Simulation summary

Calculations on Na2Cr2TiSe6 (C2/m) with DFT-r2SCAN yield an average volume per atom of 22 A^3/atom.

With DFT-r2SCAN, we obtain for LiCuP₄O₁₂ (Cc) an average volume per atom of 12 A^3/atom.

Calculations on zirconium nickel indium antimonide (Zr₂Ni₂InSb) (I4̄2d) with DFT-r2SCAN yield an average volume per atom of 19 A^3/atom.

Calculations on Sc4GeSiN2 (P-6m2) with DFT-r2SCAN yield an average volume per atom of 15 A^3/atom.

Calculations on FeCo₂ intermetallic (I4/mmm) with DFT-r2SCAN yield an average volume per atom of 11 A^3/atom.

With DFT-r2SCAN, we obtain for AgCoSe4 (P2/m) an average volume per atom of 21 A^3/atom.

With DFT-r2SCAN, we obtain for scandium cobalt boride (ScCoB₂) (Pnma) an average volume per atom of 10 A^3/atom.

Calculations on Cd₅V₃O(PO₄)₆ (C2/c) with r²SCAN+U yield an average volume per atom of 12 A^3/atom. Experiment gives it a volume of 11.98 Å³/atom (diffraction).

Calculations on Sc₃Ru₂PtGa₃ intermetallic (P6̄2m) with DFT-r2SCAN yield an average volume per atom of 17 A^3/atom.

With DFT-r2SCAN, we obtain for SrZnOS (P2₁2₁2₁) an average volume per atom of 19 A^3/atom.

Calculations on Ca₂MgIn intermetallic (Cmcm) with DFT-r2SCAN yield an average volume per atom of 30 A^3/atom.

Calculations on rubidium lead scandium fluoride (RbPbScF₆) (Imma) with DFT-r2SCAN yield an average volume per atom of 18 A^3/atom.